Simulation summary

Measurements on ZnGeAs2 (I-42d) find a volume of 22.40 Å³/atom (diffraction). SOGGA11 gives chalcopyrite ZnGeAs₂ a volume of 22.7 Å³/atom.
BLYP gives Pt2SnSi2 in P63/mmc a density of states within about 0.4 eV of the Fermi level of 0.311 states/eV per atom.
HSE gives B substituting for C (site 1 of 3) in Nb2V2C3 in R3m (1 in 12) a substitution energy of 0.38 eV.
BLYP predicts that AuSn₂ in C2/c has a density of states within about 0.4 eV of the Fermi level of 0.439 states/eV per atom.
In experiments on undoped GeO2 (hexagonal, quartz type, P3121), the band gap is 6.6 eV. DFT-LDA predicts that Ni substituting for Ge in alpha-quartz GeO2 in P3121 (1 in 9) has a calculated widest gap near the Fermi level of 1.346 eV and a calculated gap between filled and empty levels of 0.160 eV.
HSE predicts that LiUFe₄P₄ in Cmmm (remark: doubtful: it includes the strain energy of another functional's geometry) has a formation energy of -0.29 eV/atom.
GGA-PBEsol predicts that Se substituting for Cl (site 2 of 3) in RbCl3 in P-1 (1 in 18) has a net spin moment of the cell of 1 μB and a largest spin moment on one atom of 0.434 μB.
PBEsol+D3(BJ) predicts that a neutral Mg vacancy (site 3 of 4) in Mg4CdTe5 in Cm (30-atom cell) has a net spin moment of the cell of 1.989 μB and a largest spin moment on one atom of 0.423 μB.
r²SCAN gives NaCu₂H₂Se₂O₁₀ in C2/m a lattice constant a of 9.376 Å, a lattice constant b of 6.245 Å and a lattice constant c of 7.748 Å.
r²SCAN gives the (112̄0) surface plane of Y₂SnC in P6₃/mmc (7.2 Å thick film) a work function of 2.14 eV.
GGA-PBEsol gives Fe₈Al in I4/mmm a density of states within about 0.4 eV of the Fermi level of 1.004 states/eV per atom, a spin polarisation near the Fermi level of 25.42 % and a largest spin moment on one atom of 2.140 μB.
PET-OMAD-S (machine-learned potential) predicts that a neutral Ga monovacancy (4-fold site) in Sr₂Cu₄Ga₃Sn in P4̄m2 (vs. pure elements, 30 atoms/cell) has a formation energy of 1.23 eV.